DFT results

HSE06@PBE gives rhombohedral Pb3P2O8 (+1% isotropic strain within the (11-20) plane) a calculated band gap of 4.54 eV.

r2SCAN+D3(BJ) predicts that hexagonal TiSrO3 (space group No. 194) (+2.4% isotropic strain within the (0001) plane) has a calculated band gap of 2.11 eV. When unstrained TiSrO3 (perovskite, Pm-3m) is measured, the band gap is 3.25 eV (indirect).

PBE+D3(BJ) predicts that 4H-SiC (space group No. 186) (initially P63mc, polymorph 1) has a calculated band gap of 2.22 eV. As measured, it has a band gap of 3.2 eV (4H, indirect).

GGA-PBEsol predicts that Y6ScAlN8 (space group C2/m) (remark: doubtful: the gap is so narrow that the bands may be crossed or inverted) has a calculated band gap of 0.03 eV.

LDA gives Hf2ZrTiO8 (space group Amm2) a calculated band gap of 2.73 eV.

GGA-PBEsol predicts that rhombohedral AlInMgO4 (space group No. 160) has a calculated band gap of 2.37 eV.

GGA-PBE predicts that BaSrIn6 (space group Fm-3m) has a calculated band gap of 0.00 eV.

GGA-PBEsol predicts that cubic CuSrSb (space group No. 216) (remark: doubtful: the gap is so narrow that the bands may be crossed or inverted) has a calculated band gap of 0.03 eV.

AM05 gives rhombohedral HfTiCN (space group No. 160) (under uniaxial strain of +3% in the [0001] direction) a calculated band gap of 0.00 eV.

r2SCAN+rVV10 predicts that cubic GaLu2Mg (space group No. 225) has a calculated band gap of 0.00 eV.

HSE06@PBE predicts that orthorhombic ordered In0.5Ga0.5N (space group No. 26) (uniaxially strained by -1.5% along [001], zero transverse strain) has a calculated band gap of 1.52 eV. Experiment gives In0.5Ga0.5N (alloy, wurtzite, P63mc) a band gap of 1.75 eV (film, 295 K, optical absorption).

PBE0@PBE predicts that GeSi3O8 (space group Immm) (at 2 GPa) has a calculated band gap of 6.76 eV.

HSE06@PBE gives MgIn2HfO6 (space group P-3m1) (+0.75% uniaxial strain along [11-20]) a calculated band gap of 2.98 eV.

GGA-PBEsol predicts that monoclinic Ti3VSi2Ge2 (space group No. 6) (+2.4% isotropic strain within the (010) plane) has a calculated band gap of 0.00 eV.

r²SCAN gives CuAu-ordered GaSb0.5As0.5 (space group No. 115) (+0.75% isotropic strain within the (100) plane) (remark: doubtful: the gap is so narrow that the bands may be crossed or inverted) a calculated band gap of 0.14 eV. Measurements on unstrained GaSb0.5As0.5 (alloy, F-43m) find a band gap of 0.81 eV.

HSEsol predicts that monoclinic ordered PbS0.5Te0.5 (space group No. 6) has a calculated band gap of 0.73 eV.

GGA-PBEsol gives monoclinic Ni5Co3Si3Ge (space group No. 6) (shear strain of +3.38% between the [001] and [100] directions) a calculated band gap of 0.00 eV.

GGA-PBE predicts that tetragonal Ti2Ba2N3F3 (space group No. 115) (at the lattice parameters of Ba2Zr2N3F3) has a calculated band gap of 1.21 eV.

RPBE predicts that orthorhombic NiIrGe2 (space group No. 26) has a calculated band gap of 0.00 eV.

r²SCAN predicts that MgCd2 (space group Fd-3m) (on the lattice of MgZn2) has a calculated band gap of 0.00 eV.

GGA-PBEsol predicts that monoclinic HfZr2GeO8 (space group No. 8) (at the lattice parameters of Zr2TiGeO8) has a calculated band gap of 3.83 eV.

rev-vdW-DF2 predicts that trigonal VSi3C4 (space group No. 156) has a calculated band gap of 0.00 eV.

HSEsol gives tetragonal perovskite TiPbO3 (uniaxially strained by +1.6% along [110], zero transverse strain) a calculated band gap of 2.86 eV.

HSEsol predicts that tetragonal ordered Na0.5Li0.5H (space group No. 123) (+2% isotropic strain within the (001) plane) has a calculated band gap of 4.51 eV.

GGA-PBE predicts that cubic ZnCuBe4 (space group No. 216) has a calculated band gap of 0.00 eV.

LDA (VWN) gives a sheet of NaGaSe2 (on the lattice of InGaSe2) a calculated band gap of 0.00 eV.

GGA-PBE predicts that tetragonal ZnPdSrGe2 (space group No. 119) (under uniaxial strain of -1.5% in the [100] direction) has a calculated band gap of 0.00 eV.

GGA-PBEsol gives rhombohedral ordered NiGe0.25Si0.75 (space group No. 146) a calculated band gap of 0.00 eV.

PW91 gives trigonal Cu2Pd (space group No. 164) a calculated band gap of 0.00 eV.

B3LYP predicts that trigonal ordered CuIn0.5Al0.5O2 (space group No. 164) has a calculated band gap of 2.40 eV.

LDA predicts that W2Se3Te (space group P3m1) (+2.4% uniaxial strain along [1-100], other dimensions held) has a calculated band gap of 0.75 eV.

GGA-PBE gives a free-standing 2D crystal of VMo2S4Se2 a calculated band gap of 0.00 eV.